DFT results

compound; symmetry; case; experiment; method; remark; result
Ca₂BiScS₅; Cmc2₁; external pressure of 6 GPa; -; DFT (r2SCAN); -; "unit-cell parameter a 3.903 Å; length of lattice vector b 16.39 Å; c-axis length 12.05 Å; mass per unit volume 4.261 g/cm3; average nearest-neighbor distance ⟨dNN⟩ 2.600 Å; average nearest-neighbor distance at the 5-coordinate Sc site 2.468 Å"
CaCu₂Al; R3̄m; -; -; DFT (LDA); -; "near-Fermi-level density of states (DOS, window half-width ≈ 0.2 eV) 0.446 states/eV per atom; Fermi velocity averaged over the Fermi surface 7.286 10⁵ m/s; Voigt–Reuss–Hill shear modulus 35.95 GPa; Hill Young's modulus EH 90.97 GPa; elastic stiffness c11 173.2 GPa; elastic stiffness c12 57.18 GPa"
LiIrSn₂O₆; R3; -; -; MACE-MPA-0 (machine-learned potential); -; formation energy per atom -1.53 eV atom⁻¹
Sr₂Sn; Pnma; -; volume = 37.95 Å³/atom (diffraction); DFT (r2SCAN); -; atomic volume 38.3 Å³ per atom
Sc₄TiCd₅; P4/mmm; (110) plane strained biaxially by +1%, remaining dimensions unchanged; -; PET-OMat-S (machine-learned potential); -; "elastic strain energy 2.201 meV per atom; average of the two in-plane principal stresses (tension taken as positive) 1.600 GPa"
KRbCd₂Ir₂Cl₁₂; C2; under uniaxial strain of -1% in the [100] direction; -; hybrid DFT (HSE06); -; theoretical min. direct gap 3.817 eV
Pd₆MnNiS₈; P2/m; under uniaxial strain of +1% in the [100] direction; -; DFT-PBEsol; -; atomic volume 16.6 Å³ per atom
La₃MnAlS₇; P6₃; AFM, alternating (0001) planes; -; LDA+U; -; theoretical min. direct gap 2.118 eV
In₂GaBNP₃; P1; (010) plane strained biaxially by +2%, remaining dimensions unchanged; -; hybrid DFT (HSE06); -; theoretical VBM–CBM gap 0.73 eV
FePtPd₃Ir₃; Pmm2; -; -; DFT (r2SCAN); -; atomic volume 14.4 Å³ per atom
tungsten trioxide; P2₁/c; -; WO3 (monoclinic, P21/c): band gap = 2.8 eV; HSE06@PBE; -; theoretical min. direct gap 3.110 eV
TiV₂NbO₈; C222; -; -; DFT (r2SCAN); -; "unit-cell parameter a 5.366 Å; length of lattice vector b 9.694 Å; c-axis length 5.381 Å; mass per unit volume 4.398 g/cm3; average nearest-neighbor distance ⟨dNN⟩ 1.935 Å"
MgCo₆GaC₂; Fm3̄m; under uniaxial strain of -1.5% in the [111] direction; -; DFT-PBEsol; -; "unit-cell parameter a 7.398 Å; mass per unit volume 7.740 g/cm3; average nearest-neighbor distance ⟨dNN⟩ 1.999 Å; shortest Co–neighbor distance in the first coordination shell 1.849 Å; longest Co bond length in the first coordination shell 1.850 Å; mean transverse strain ε_trans 0.492 %"
GaAl5SbAs5; Pmm2; +4.5% shear strain between [100] and [010]; -; hybrid DFT (HSE06); -; theoretical VBM–CBM gap 1.55 eV
NbWB₂; P1̄; -; -; DFT (r2SCAN); -; "near-Fermi-level density of states (DOS, window half-width ≈ 0.4 eV) 0.340 states/eV per atom; energy relative to the Amm2 ordering 3.480 meV per atom"
zirconium tin carbide MAX phase; P6₃/mmc; -; -; DFT-PBEsol; -; atomic volume 17.6 Å³ per atom
ScGe3O6H3; R3m; at 3 GPa; -; GLLB-SC; -; direction-averaged hole mass mh (harmonic mean) 3.745 m₀
HgTcF₆; C2/m; +3.38% shear, axes [001] and [010]; -; DFT (LDA); doubtful: the average over energy may be far from the value at the Fermi level itself, and can even change the other way; near-Fermi-level density of states (DOS, window half-width ≈ 0.2 eV) 1.496 states/eV per atom
Sc₈C₂N₂Se₃S; C2/m; -3% (001) biaxial strain; -; DFT (r2SCAN); -; "near-Fermi-level density of states (DOS, window half-width ≈ 0.4 eV) 0.256 states/eV per atom; elastic strain energy 27.33 meV per atom; average of the two in-plane principal stresses (tension taken as positive) -9.605 GPa"
Ta5Al2C3; R-3m; -; -; DFT (r2SCAN); -; "mass per unit volume 12.09 g/cm3; average nearest-neighbor distance ⟨dNN⟩ 2.320 Å; unit-cell parameter a 3.086 Å; c-axis length 49.72 Å; Ta-site bond distance averaged over the first neighbor shell 2.193 Å"
Ba₂GaAgO₄; P4/mmm; -; -; hybrid DFT (HSE06); -; "theoretical min. direct gap 3.029 eV; Voigt–Reuss–Hill shear modulus 37.03 GPa; Hill Young's modulus EH 98.26 GPa; elastic stiffness c11 153.2 GPa; elastic stiffness c12 71.91 GPa; elastic stiffness c13 64.53 GPa"
ScTaPt4Ga2; P-6m2; -; -; hybrid DFT (HSE06); -; atomic volume 16.6 Å³ per atom
ScTiRuIn; P4mm; -; -; BEEF-vdW; without LO-TO splitting; maximum zone-center phonon frequency (no LO-TO splitting) 284 cm-1
molybdenum diarsenide; Cmc2₁; external pressure of 6 GPa; MoAs2 (C2/m) at ambient pressure: band gap = 0 eV (a metal, no gap); SCAN; -; theoretical VBM–CBM gap 0.00 eV